Computed values

| Compound | Symmetry | Case | experiment | Method | Result |
|---|---|---|---|---|---|
| Br2MoO2 | - | free-standing 2D crystal, +1% biaxial strain in its plane | - | DFT-PBE | calculated minimum direct energy gap 1.653 eV |
| AlO3Sc | R3c | - | - | DFT-HSE06 | calculated minimum direct energy gap 6.851 eV |
| O6ThTi2 | C2/c | -0.5% uniaxial strain along [010] | - | DFT-HSE06 | calculated minimum direct energy gap 5.056 eV |
| AlGaSb2 | Cm | +6.75% shear strain between [100] and [010] | - | HSE06@PBE | calculated minimum direct energy gap 0.850 eV |
| MoS8W3 | - | free-standing 2D crystal | - | DFT-PBE | calculated minimum direct energy gap 1.904 eV |
| HLiS | Pmc2_1 | -3% uniaxial strain along [010] | - | HSE06@PBE | calculated minimum direct energy gap 4.601 eV |
| AlGaO3 | Pmn2_1 | -0.5% biaxial strain in the (001) plane | AlGaO3 (alloy, R-3c): band gap 6.45 eV (film, XPS energy-loss onset) | HSE06@PBE | calculated minimum direct energy gap 4.344 eV |
| MoO8W3 | - | free-standing 2D crystal | - | HSE06@PBE | calculated minimum direct energy gap 2.632 eV |
| Mg2SnGeN4 | Pc | - | - | HSE06@PBE | calculated minimum direct energy gap 3.001 eV |
| BN | - | free-standing 2D crystal | - | DFT-HSE06 | calculated minimum direct energy gap 6.119 eV |
| SiGe | Cm | - | - | DFT-HSE06 | calculated minimum direct energy gap 1.618 eV |
| AlN4Sc3 | R-3m | - | - | DFT-PBE | calculated minimum direct energy gap 1.526 eV |
| BiMnS3 | C2/m | - | - | r2SCANh | calculated minimum direct energy gap 1.199 eV; maximum spin magnetic moment on a single atom 3.294 μB |
| Cl6NaPb2Rb | P4/mmm | - | - | DFT-HSE06 | calculated minimum direct energy gap 2.357 eV |
| BaGe3O9Sn | P-6c2 | at 16 GPa | - | DFT-PBEsol | calculated minimum direct energy gap 3.671 eV |
| GeSi3C4 | P3m1 | - | - | HSE06@PBE | calculated minimum direct energy gap 4.342 eV |
| CdO2Zn | Cm | at 12 GPa | - | HSEsol | calculated minimum direct energy gap 1.528 eV |
| AgAuS | Cmcm | +1.5% biaxial strain in the (001) plane, other dimensions held | - | PBE0@PBE | calculated minimum direct energy gap 1.995 eV |
| La2O7TaY | Cmmm | at 2.5 GPa | - | SCAN | calculated minimum direct energy gap 3.756 eV |
| CdS2Sn | R3m | - | - | PBE+D3(BJ) | calculated minimum direct energy gap 0.685 eV |
| hexagonal La2O3 | - | - | La2O3 (C-form, Ia-3): optical gap 5.6 eV (film, onset of strong absorption, UV absorption edge) | PBE+D3 | calculated minimum direct energy gap 3.960 eV |
| SnSiGe2 | Cm | - | - | DFT-HSE06 | calculated minimum direct energy gap 0.225 eV |
| zinc-blende AlP | F-43m | - | smallest direct gap 3.63 eV (zincblende, at zone centre, extrapolated to 0 K) | GW (G0W0 from PBE) | calculated minimum direct energy gap 4.230 eV |
| KS3SeTeY3 | P-6 | - | - | HSE06@PBE | calculated minimum direct energy gap 1.835 eV |